Calculated properties

| Compound | Space group | experiment | Theory | Result |
|---|---|---|---|---|
| Cr2 O4 Zn1 | Fd-3m | - | vdW-DF-cx | orientation-averaged shear modulus G 60.3 GPa; Young's modulus (isotropic average) 164 GPa; ν (polycrystalline) 0.357; elastic tensor component C11 258 GPa; elastic tensor component C12 158 GPa; elastic tensor component C13 158 GPa |
| skutterudite CeFe4P12 | - | - | HSE06 | orientation-averaged shear modulus G 143 GPa; Young's modulus (isotropic average) 332 GPa; ν (polycrystalline) 0.158; elastic tensor component C11 368 GPa; elastic tensor component C12 58.9 GPa; elastic tensor component C13 58.9 GPa |
| rocksalt HfN | Fm-3m | shear modulus = 141 GPa (isotropic average), Young's modulus = 464 GPa (NaCl type), Poisson's ratio = 0.25 (cubic), C11 = 679 GPa (rock salt), C12 = 119 GPa (rock salt) | optB86b-vdW | orientation-averaged shear modulus G 160 GPa; Young's modulus (isotropic average) 404 GPa; ν (polycrystalline) 0.264; elastic tensor component C11 626 GPa; elastic tensor component C12 114 GPa; elastic tensor component C13 114 GPa |
| Br3 Cs1 Mn1 | P6_3/mmc | - | r2SCAN+U+rVV10 | orientation-averaged shear modulus G 8.48 GPa; Young's modulus (isotropic average) 22.1 GPa; ν (polycrystalline) 0.302; elastic tensor component C11 35.0 GPa; elastic tensor component C12 11.9 GPa; elastic tensor component C13 7.1 GPa |
| C1 Ge1 V2 | P6_3/mmc | - | vdW-DF3-opt2 | orientation-averaged shear modulus G 105 GPa; Young's modulus (isotropic average) 266 GPa; ν (polycrystalline) 0.265; elastic tensor component C11 297 GPa; elastic tensor component C12 128 GPa; elastic tensor component C13 139 GPa |
| half-Heusler TiNiSn | - | shear modulus = 67.5 GPa (half-Heusler, isotropic polycrystal, printed as c44, RUS), Young's modulus = 171.6 GPa (half-Heusler, polycrystal, hot-pressed, RUS) | r2SCAN | orientation-averaged shear modulus G 76.2 GPa; Young's modulus (isotropic average) 193 GPa; elastic tensor component C11 246 GPa; elastic tensor component C12 82.0 GPa; elastic tensor component C13 82.0 GPa; elastic tensor component C33 246 GPa |
| Al1 C3 Nb4 | P6_3/mmc | shear modulus = 127 GPa, Young's modulus = 306 GPa (413 MAX phase), Poisson's ratio = 0.2 (413 MAX phase) | PBE | orientation-averaged shear modulus G 148 GPa; Young's modulus (isotropic average) 361 GPa; ν (polycrystalline) 0.222; elastic tensor component C11 426 GPa; elastic tensor component C12 123 GPa; elastic tensor component C13 128 GPa |
| hexagonal Ti5Si3 | - | shear modulus = 96 GPa (single crystal, Hill average of elastic constants measured by resonance), Young's modulus = 268 GPa (nanoindentation), Poisson's ratio = 0.22 (hexagonal D88 (Mn5Si3 type), single crystal, derived from measured single-crystal elastic constants), C11 = 285 GPa (hexagonal Ti5Si3, 298 K), C12 = 106 GPa (single crystal, rectangular parallelepiped resonance), C13 = 53 GPa | r2SCAN+rVV10 | orientation-averaged shear modulus G 104 GPa; Young's modulus (isotropic average) 254 GPa; ν (polycrystalline) 0.219; elastic tensor component C11 306 GPa; elastic tensor component C12 119 GPa; elastic tensor component C13 55.7 GPa |